DFT results

Calculations on InGaNAs [P3m1] (+2% uniaxial strain along [0001]) with PET-MAD-S 1.6 (machine-learned potential) yield an energy difference ΔE with respect to the unstrained lattice of 3.675 meV per atom and a stress along the uniaxial loading direction (positive for tension) of 3.122 GPa.
Calculations on HgCdS2 [P3m1] with DFT (PBE) yield a compression modulus of 52 GPa.
Calculations on LaO (lanthanum monoxide) [Fm-3m, cubic] with DFT (PBEsol) (remark: doubtful) yield an electronic density of states near the Fermi level (within about 0.2 eV) of 0.488 states/eV per atom.
Calculations on Ge3Si3N8 [R-3m] (+2.4% uniaxial strain along [0001]) with HSE06@PBE yield a computed direct band gap of 3.686 eV.
With vdW-DF-cx, we obtain for SrAg4BaO4 [C2, monoclinic] a computed direct band gap of 1.590 eV.
Experiment gives As2Se3 (phase not stated) an electron mass of 0.36 m_e. Calculations on As2Se3 (arsenic triselenide) [C2/m, monoclinic] with PBE+rVV10L yield an average electron effective mass of 0.21 mₑ.
With DFT (PBE), we obtain for SnSiO4 [Cmmm] a volume of 10.2 Å3/atom.
Calculations on NaCl-type palladium monocarbide with CHGNet 0.3.0 (machine-learned potential) yield a volume of 10.9 Å3/atom.
Calculations on Pd2AuHg [Fm-3m, cubic] with SevenNet-l3i5 (machine-learned potential) (remark: doubtful: the cell is unstable against strain in DFT) yield a C11 of 122.9 GPa, a C12 of 132.2 GPa and a C44 of 63.55 GPa.
With rev-vdW-DF2, we obtain for Ag2CoAl [P4/mmm] (remark: without LO-TO splitting) a highest optical phonon frequency at Γ of 261 cm⁻¹.
Calculations on ZnPb4SSe4 [I4mm, tetragonal] with DFT-LDA yield a formation energy of -0.46 eV per atom.
With DFT (PBEsol), we obtain for Mn2Fe3Ni7 [Fmmm] an electronic density of states near the Fermi level (within about 0.4 eV) of 1.136 states/eV per atom, a spin polarization around the Fermi energy of -4.88 % and a highest spin moment of any atom of 2.748 μB.
With DFT (PBEsol), we obtain for ScCl3 (scandium chloride) [P6_3/m, hexagonal] a lowest zone-center optical phonon frequency (negative if imaginary) of 41.51 cm⁻¹, an average ε_∞ of 3.319, a long-wavelength index of refraction (isotropic average) of 1.822 and an optical anisotropy Δn (n_e − n_o) of 0.364.
With DFT (PBE), we obtain for SnSiGe2 [Pm, monoclinic] an electronic density of states near the Fermi level (within about 0.4 eV) of 0.062 states/eV per atom and a relative energy vs. the Pm ordering with 56% heteroatomic pairs of 11.23 meV per atom.
With DFT (PBE), we obtain for MnFePtNi9 [Amm2, orthorhombic] (biaxial ε_∥ = +2.4%, (001) plane) an electronic density of states near the Fermi level (within about 0.4 eV) of 1.119 states/eV per atom, a spin polarization around the Fermi energy of -44.60 % and a highest spin moment of any atom of 3.271 μB.
Measurements on TiC (Fm-3m) find a C44 of 175 GPa (NaCl structure), a Poisson's ratio of 0.19 (ceramic, 298 K, hot-pressed, pulse echo overlap), a longitudinal speed of sound of 10.09 km/s (ceramic, 96% dense, pulse-echo ultrasonic), a transverse speed of sound of 6.1 km/s (ceramic, 96% dense, pulse-echo ultrasonic) and a Debye temperature of 935 K (single crystal, 295 K, from elastic constants, ultrasonic coherent pulse/cw velocities along [110]). With revPBE, we obtain for rock-salt titanium carbide a C44 of 169.9 GPa, a Poisson's ratio (Voigt–Reuss–Hill average) of 0.206, a polycrystalline longitudinal sound velocity of 9.947 km s⁻¹, an aggregate shear-wave velocity V_S of 6.055 km s⁻¹ and a Θ_D (elastic) of 914.5 K.
Calculations on a freestanding sheet of Hf3S5Se (both in-plane lattice constants changed by -0.75%) with DFT (PBEsol) yield a ⟨d_NN⟩ of 2.533 Å, a vertical distance between the top and bottom atoms of 3.083 Å, a minimum first-shell coordination distance d_min of Se of 2.655 Å and a first-shell Se bond distance (max.) of 2.655 Å.
With DFT (PBEsol), we obtain for GdScO3 [Pnma] an average electron effective mass of 3.46 mₑ.
With DFT (PBE), we obtain for SmCr4Al8 [I4/mmm, tetragonal] an a of 8.978 Å and a c lattice constant of 5.059 Å.
Calculations on GeSi11 [C2, monoclinic] ([100], [010] shear strain component = +0.75%) with DFT-LDA (remark: doubtful) yield an average electron effective mass of 0.28 mₑ.
Calculations on Mo3Ru5 [Pmm2, orthorhombic] (biaxial ε_∥ = +3%, (001) plane) with PET-OMat-S (machine-learned potential) yield a volume of 15.0 Å3/atom.
With mBJ, we obtain for PbAs2S4 [Pnma, orthorhombic] (at 1.5 GPa) an average electron effective mass of 0.33 mₑ.
Calculations on wurtzite lithium iodide (biaxial ε_∥ = -0.75%, (0001) plane) with DFT (PBE) yield an average electron effective mass of 0.34 mₑ.
With DFT (PBEsol), we obtain for Sc2AlN3 [Immm, orthorhombic] a computed E_gap of 0.44 eV.